Simulation summary

SevenNet-l3i5 (machine-learned potential) gives tetragonal TaNb2P3 (I4/mmm, No. 139) (remark: doubtful: it relaxed to a cell whose proportions differ from the given one's by over 8%; without LO-TO splitting) a highest phonon wavenumber at q = 0 (without LO–TO splitting) of 402 cm-1. PBEsol gives chalcopyrite beryllium silicon nitride (I-42d, No. 122) (+0.8% axial strain in the [001] direction) (remark: without LO-TO splitting) a highest phonon wavenumber at q = 0 (without LO–TO splitting) of 881 cm-1. PBE gives monoclinic SrCuF3 (P2/m, No. 10) (remark: without LO-TO splitting) a highest phonon wavenumber at q = 0 (without LO–TO splitting) of 547 cm-1. LAK predicts that gray elemental selenium (remark: without LO-TO splitting) has a highest phonon wavenumber at q = 0 (without LO–TO splitting) of 257 cm-1. Measurements on Se (P3121) find a highest zone-centre phonon of 233 cm⁻¹ (trigonal, vibrational spectroscopy).